Calculations on trigonal BGa2P3 in P3m1, no. 156 with PBE+D3 yield a cell volume per atom of 17.5 Å3/atom. Measurements on Cu2Mg (Fd-3m) find a band gap of 0 eV (metallic, no gap). Calculations on hexagonal Cu2Mg in P6/mmm, no. 191 with PBEsol yield a calculated bandgap of 0.00 eV. With PET-OMat-S (machine-learned potential), we obtain for Mg3S2 in R32 a softest optical mode frequency at q = 0 (negative if unstable) of 46.13 cm^-1. Experiment gives ClLi (Fm-3m) a highest zone-centre phonon of 201 cm⁻¹ (film, far-infrared transmission). With PBEsol, we obtain for B1 ClLi ((110) plane strained biaxially by +3%) (remark: without LO-TO splitting) a highest Γ-point phonon frequency of 197 cm^-1. As measured, As2CaZn2 (P-3m1) has a density of 5.06 g/cm³ (CaAl2Si2 type, X-ray density, X-ray diffraction) and a = 4.162, c = 7.01 Å (CaAl2Si2 type, X-ray diffraction). With PBEsol, we obtain for trigonal As2CaZn2 in P-3m1, no. 164 a ρ_calc of 5.226 g/cm^3, an average nearest-neighbor distance ⟨dNN⟩ of 2.597 angstrom, an a-axis lattice constant of 4.124 angstrom, a lattice constant c of 6.917 angstrom and an average nearest-neighbor distance at the 4-coordinate As site of 2.524 angstrom. With PBE0@PBE, we obtain for rock-salt BaTe (+1.5% strain along [001], no Poisson relaxation) a calculated lowest direct band-gap energy E_dir of 3.299 eV. Calculations on IrRhAl2 in P3m1 with PBEsol yield a calculated bandgap of 0.00 eV. Calculations on cubic Ca3NSb in Pm-3m, no. 221 with LDA (remark: doubtful: the gap is so narrow that the bands may be inverted) yield an orientationally averaged effective hole mass (harmonic average) of 0.113 m0.